DFT results

crystal; space group; case; experiment; theory; result
CaH₂ (calcium hydride); P4₂/mnm; -; CaH2 (Pnma): volume 11.98 Å³/atom (diffraction); r²SCAN; average volume per atom 16 Å³ per atom
WAs₂ (tungsten diarsenide); C2/m; +1.6% biaxial strain in the (001) plane; -; GGA-PBEsol; average volume per atom 17 Å³ per atom
Ba₂ZnF₆; I4/mmm; -2% biaxial strain in the (110) plane; -; HSE; "unit-cell parameter a 4.141 Å; c lattice constant 15.88 Å; mass per unit volume 5.540 g/cm^3; nearest-neighbor distance averaged over all atoms 2.260 Å; minimum distance from Zn to its nearest neighbors 1.943 Å; longest Zn bond length in the first coordination shell 2.071 Å"
TiPd6Ge6; P6/mmm; -; -; r²SCAN; average volume per atom 16 Å³ per atom